Computed values

Within r2SCAN-D4//ωB97X-D3(BJ), the product complex for the gas-phase ligand-exchange reaction Pt(CH3)2(CO)2 + BH3 → PtH(CH3)(CO)2 + BH2CH3 (singlet spin state) (remark: not checked against measurements) is found to have an enthalpy at 298 K relative to the separated reactants of -112.4 kJ/mol. gaseous Mo(NtBu)H2 (name: (tert-butylimido)dihydridomolybdenum) was studied in binary-encounter-Bethe (BEB) theory on Hartree-Fock orbitals with an ωB97M-V threshold (remark: not checked against measurements; Hartree-Fock's electronic state may differ from DFT's), where its peak total electron-impact ionization cross section equals 17.6 Å² and its electron energy at the peak of the ionization cross section equals 74 eV. zinc-blende SiC (3C, F-43m) containing 4.5×10²⁰ Sb atoms/cm³ in place of 0.926% of the C atoms (periodic neutral impurities, r2SCAN lattice of the undoped host, spin-orbit coupling neglected) was studied in LAK on r2SCAN geometries (remark: the same calculation in HSE06 missed its lab check), where its optical effective mass (undoped host with as many electrons in rigid bands) equals 0.337 m_e and its unscreened plasma energy (undoped host with as many electrons in rigid bands) equals 1.35 eV. Within r2SCAN on r2SCAN+rVV10 geometries, a C atom (in C5H13OSi; bonded to 3 H and C; one of 2 alike) of the adsorbed product of the step O-SiMe2(NMe2)* + iPrOH → O-SiMe2(OiPr)* + HNMe2 (earlier: SiMe2(NMe2)2 binds at O-H and loses NMe2 as HNMe2) on hydroxylated α-cristobalite SiO2(101) (single silanols, 4.9 OH/nm²) (θ = 0.61 nm⁻²) (remark: the product may have lower forms) is found to have a Bader charge of C (ground state) of 0.09 e, a Bader charge of C (with the core hole, counting its charge) of -1.08 e, an adsorbate's gain of Bader electrons with the core hole (which overstates the charge transfer) of 0.06 and a range of the initial-state C 1s shifts over the like atoms (highest less lowest) of 0.28 eV. A defect pair of a vacancy on the C sublattice and a vacancy on the Si sublattice (V_C–V_Si) in 3C-SiC (most stable geometry for each charge state) was studied in DD-r2SCAN (remark: not checked against measurements), where its relaxation volume (charge +1, Fermi level at the valence band top) equals 0.5 Å³, its relaxation volume (charge +1, Fermi level at the conduction band bottom) equals 0.2 Å³, its slope of the formation energy with tensile biaxial strain in the (001) plane (charge +1, Fermi level at the valence band top, minimum over orientations) equals -25 meV/%, its slope of the formation energy with tensile biaxial strain in the (001) plane (charge +1, Fermi level at the valence band top, maximum over orientations) equals -1 meV/%, its slope of the formation energy with tensile strain under uniaxial stress along [110] (charge +1, Fermi level at the valence band top, minimum over orientations) equals -37 meV/% and its slope of the formation energy with tensile strain under uniaxial stress along [110] (charge +1, Fermi level at the valence band top, maximum over orientations) equals 35 meV/%. An O atom (bonded to 2 Ga and 1 Zn; 3.16 Å from the defect) at interstitial H (charge +1; as a hydroxyl; nearest metals Ga at 2.4 Å, Ga at 2.6 Å, Zn at 2.7 Å, Zn at 2.9 Å and In at 3.2 Å) in amorphous InGaZnO4 of low density (4.75 g/cm³) was studied in DFT-r2SCAN (remark: such values missed their lab check; a learned potential made the glass), where its quadrupole coupling C_Q of ¹⁷O equals 5.21 MHz and its field-gradient asymmetry η equals 0.57. CH4 adsorbed on a free monolayer of MoS2 (coverage 0.72 per nm², intact) was studied in HSE06-D3//r2SCAN+rVV10 (remark: not checked against measurements), where its adsorption energy (negative if bound) equals -0.17 eV. Within rev-vdW-DF2, BH2OC(CH3)(CHC(CH3)(O)) adsorbed on Co(0001) is found to have a zero-point energy change on adsorption of -0.15 eV, a net Bader charge on the adsorbate of -1.10 e, a work function change on adsorption (one adsorbate per 0.85 nm²) of -0.96 eV and a highest harmonic wavenumber of the adsorbate of 3070 cm-1. [AsO2(OH)2]⁻ + C2H4O2 = [AsO2(C2H3O2)(OH)]⁻ + H2O (aqueous) (ligand, in any protonation state: acetate) was studied in ωB97M-V/SMD//B3LYP-D4 with 12 explicit outer waters (remark: not checked against measurements, and ωB97M-V/SMD's mean absolute error on binding constants is 1.8 log units; a species may have a lower form), where its log10 of the equilibrium constant at 25 °C equals -4.3 and its standard Gibbs energy of reaction at 25 °C equals 24.3 kJ/mol. An O atom (bonded to 1 In and 2 Zn; 3.72 Å from the defect) at an O vacancy (charge +2; the missing O was bonded to 2 In and 1 Ga; nearest metals In at 2.2 Å, Ga at 2.5 Å, Zn at 3.2 Å, Zn at 3.3 Å and In at 3.3 Å) in amorphous oxide with a metal composition of In:Ga:Zn = 5:1:6 was studied in DFT-r2SCAN (remark: not checked against measurements; a learned potential made the glass; includes a lasting rearrangement of the glass; without the cell's charged background, about 0.2 eV higher per unit of positive charge; with the core hole its sign may differ), where its initial-state O 1s binding-energy shift (relative to its element's mean in the defect-free film) equals -0.10 eV and its initial-state O 1s binding-energy shift (relative to the same atom without the defect) equals 0.03 eV. RhAl (Pm-3m, #221) was studied in PBEsol on rescaled r2SCAN geometries, where its formation energy equals -1.09 eV per atom. When it is measured, the formation enthalpy is -212.7 kJ/mol (powder, direct synthesis calorimetry). An O atom (bonded to 2 In and 1 Zn; to 2 In and 2 Zn without the defect; 3.53 Å from the defect) at an O vacancy (charge +2; the missing O was bonded to 1 Ga and 2 Zn; nearest metals Zn at 2.4 Å, Zn at 2.5 Å, Ga at 2.7 Å, In at 2.9 Å and Ga at 3.4 Å) in amorphous In-Ga-Zn oxide (In:Ga:Zn = 5:1:3) was studied in DFT-r2SCAN (remark: not checked against measurements; a learned potential made the glass; without the cell's charged background, about 0.2 eV higher per unit of positive charge; with the core hole its sign may differ), where its initial-state O 1s binding-energy shift (relative to its element's mean in the defect-free film) equals -0.07 eV and its initial-state O 1s binding-energy shift (relative to the same atom without the defect) equals -0.06 eV. Within PBEsol ΔSCF on r2SCAN geometries, an O atom (bonded to 4 Hf at 2.18 to 2.65 Å; 2.1 Å from the defect's centre; 3.8 Å into the monoclinic HfO2(010) from the electrode's outer plane) at interstitial H (1.7 Å into the monoclinic HfO2(010) from the electrode's outer plane) in a stack of monoclinic HfO2(010) between TiN(001) electrodes (remark: atoms' shifts narrowly missed their lab check; one small model of the interface; the stack has a lower, rebuilt form; includes a wider rearrangement of the stack; atoms move off their sites; the oxide's binding energies are probably too high) is found to have a core-level O 1s binding energy (from the Fermi level, calibrated to one measured line) of 530.89 eV. A defect pair of a vacancy on the Al sublattice and H at an interstitial site (V_Al–H_i) in 2H-AlN (charge +1, spin 3/2, about Cs symmetry, nucleus: Al with 4 N at 1.87 to 1.88 Å, 1.88 Å from the atom with the most spin, mean of 2 alike, the lower in isotropic coupling's size of 2 such) was studied in r2SCAN on HSE06 geometries (remark: a state with opposed spins is lower; the ground state is unsure; the isotropic part lacks core polarization), where its isotropic ²⁷Al hyperfine coupling a equals -9.66 MHz and its axial ²⁷Al hyperfine coupling b (A∥ = a + 2b) equals 0.33 MHz. Within r2SCAN+rVV10//rev-vdW-DF2, NiAl(110), Al/Ni-terminated: cyclo[C(CCH2)CCHCHCH]* → cyclo[C(CCH)CCHCHCH]* + H* (remark: not checked against measurements) is found to have a reaction energy (each species adsorbed separately) of 0.16 eV. β-Ga2O3(010) prehydroxylated to 5.8 terminal and 5.8 bridging OH per nm² and then covered with 1.5 adsorbed HCl per nm² (cell area 1.37 nm²) was studied in r2SCAN+rVV10 (remark: from a provisional projection), where its mean Cl-Ga ICOHP (added Cl bonded to 1 Ga) equals -6.20 eV and its mean Cl-Ga bond order ICOBI (added Cl bonded to 1 Ga) equals 0.77. Within ωB97M-V//ωB97X-D3(BJ), the product complex of the gas-phase ligand exchange TiCl4 + Al(N(CH3)2)3 → Ti(N(CH3)2)Cl3 + Al(N(CH3)2)2Cl (singlet spin state) (remark: not checked against measurements) is found to have an enthalpy at 298 K relative to the separated reactants of -207.0 kJ/mol. the reaction HCOOH* → COOH* + H* on Ru(0001) precovered with 11.8 O per nm² (1.02 nm² cell) was studied in harmonic transition-state theory on optB88-vdW//rev-vdW-DF2 (remark: the same calculation in rev-vdW-DF2 missed its lab check on clean surfaces' barriers), where its log10 of the forward rate constant in s⁻¹ (200 °C) equals -0.6, its log10 of the forward rate constant in s⁻¹ (300 °C) equals 1.5, its log10 of the forward rate constant in s⁻¹ (400 °C) equals 3.0, its log10 of the backward rate constant in s⁻¹ (300 °C, per site at unit coverages) equals 5.8 and its log10 of the reaction probability per collision from the gas (300 °C, if the layer doesn't block it) equals -9.4. Within ωB97M-V//ωB97X-D3(BJ), the gas-phase dissociative electron attachment e⁻ + MgEtCl → MgEt + Cl⁻ (remark: not checked against measurements) is found to have a thermochemical threshold energy at 0 K of 1.34 eV. Within DFT-HSE06, P at an interstitial site (P_i) in beta-Si3N4 (remark: a lower state may be missing; the host's gap may be too narrow; this method missed its lab check) is found to have a transition level above valence band (-1/-3) of 4.22 eV and a transition level below conduction band (-1/-3) of 1.55 eV. the transition state of the gas-phase ligand exchange Co(tmeda)Cl2 + Si2H6 → CoH(tmeda)Cl + SiH3SiH2Cl (quartet path; tmeda: tetramethylethylenediamine) was studied in ωB97X-D3(BJ), where its Si-Cl distance (forming bond) equals 2.26 Å and its Si-Cl Mayer bond order (forming bond) equals 0.74. SiGe (F-43m) with Tl on 6.25% of the Si sites (1.5×10²¹ cm⁻³) (ordered alloy, periodic array of neutral dopants, at the undoped r2SCAN lattice, no spin-orbit coupling) was studied in HSE06 on r2SCAN geometries (remark: this method missed its lab check), where its calculated change in the band gap on doping (between the host-like band edges) equals -0.251 eV. a free-standing (111) film of 3 cation layers cut from polar orthorhombic (Pca21) HfO2 (polar axis c, in-plane lattice relaxed, with areas as cut, bare) was studied in r2SCAN+rVV10 (remark: not checked against measurements), where its mean bond length in cation layer 1 (counted from the polarization's positive face) equals 2.101 Å, its mean bond length in cation layer 2 (counted from the polarization's positive face) equals 2.108 Å and its mean bond length in cation layer 3 (counted from the polarization's positive face) equals 2.093 Å. the Si-O bond-breaking step in wet etching of SiO2 (modeled by the Si(OH)3-OSiH3 cluster) by liquid water (no further explicit waters, etchant at 1 mol/L, associative path) was studied in ωB97M-V/C-PCM//B3LYP-D4 (remark: this method missed its lab check), where its Gibbs energy barrier at 25 °C (largest rise from the reactants or any minimum reached first) equals 142.0 kJ/mol and its log10 of the Eyring rate per bond in s⁻¹ (25 °C, in pure water) equals -12.1. CaAu2Si2 (I4/mmm, #139) (structure optimized with r2SCAN) was studied in DFT-HSE06, where its mean Fermi velocity equals 11.0 ×10⁵ m/s. Within DFT-r2SCAN, wurtzite Zn0.67Mg0.33O with gallium substituted on 12.5% of cation sites and a compensating cation-vacancy concentration of 6.25% of cation sites (zero external stress, random alloy modelled by one Zn23Mg16Ga6O48 SQS) (remark: not checked against measurements) is found to have an electromechanical coupling kt² of 18.1 %. Within DFT-HSE06, B on Si's site next to interstitial H in HfSiO4 (I41/amd) (in its lowest form at each charge) (remark: the pair may not be bound; not checked against measurements) is found to have a transition level above valence band (0/-2) of 5.77 eV, a pressure coefficient of the transition level's height above the valence band (0/-2) of 18 meV/GPa and a pressure coefficient of the transition level's depth below the conduction band (0/-2) of 7 meV/GPa. An O atom (bonded to 3 In and 1 Ga; 3.83 Å from the defect) at interstitial H (charge -1; as a hydroxyl; nearest metals In at 2.5 Å, In at 2.6 Å, In at 2.8 Å, In at 2.8 Å and Zn at 3.4 Å) in amorphous oxide with a metal composition of In:Ga:Zn = 10:1:1 was studied in HSE06 on r2SCAN geometries (remark: such values missed their lab check; a learned potential made the glass; it may ionize in a larger cell; metals trap two of the electrons, and in HSE06 such forms are almost never as stable as charge +1), where its quadrupole coupling C_Q of ¹⁷O equals 2.51 MHz. Within r2SCAN with half a core hole, an O atom (neighbours In at 2.06 Å (which has 4 O), In at 2.09 Å (6 O), Ga at 2.18 Å (5 O), In at 2.22 Å (5 O)) in amorphous InGaO_x (In/Ga = 3/1) (pristine structure from quench run 2, 1 eV line broadening, absolute energy scale set by the measured peak of ZnO) (remark: such values missed their lab check; a learned potential made the glass) is found to have an onset of the O K-edge absorption (where the cross-section reaches 0.25 Mb) of 531.46 eV, a centroid of the O K-edge absorption (over 528 to 548 eV) of 538.49 eV, a peak energy of the O K-edge absorption (1st of 3 peaks) of 534.0 eV, a peak energy of the O K-edge absorption (2nd of 3 peaks) of 537.5 eV and a peak energy of the O K-edge absorption (3rd of 3 peaks) of 541.1 eV. the reaction Rh(MeCp)(chd)* → Rh(cyclo[C(CH2)CHCHCHCH])(chd)* + H* on Rh(111) (chd: 1,3-cyclohexadiene) was studied in rev-vdW-DF2 (remark: this method puts whole depositions too far uphill), where its reaction energy (each species adsorbed separately) equals -2.24 eV. Within DFT-PBEsol, atomic site-swapping disorder in CuAl2 (I4/mcm, #140) (long-range order parameter S = -0.01, with 1 fully ordered and 0 fully disordered) (remark: the lattice partly rebuilt itself on relaxing; a cell changed shape, which a film might not allow) is found to have a density of 4.37 g/cm³ and a volume change from the perfect crystal with as many sites (uncertain by 0.5 points or more) of 2.7 %. Within ωB97M-V//ωB97X-D3(BJ), electron-induced heterolytic cleavage of gas-phase PI into the P cation and the I anion (remark: not checked against measurements) is found to have a thermochemical threshold energy at 0 K of 9.45 eV.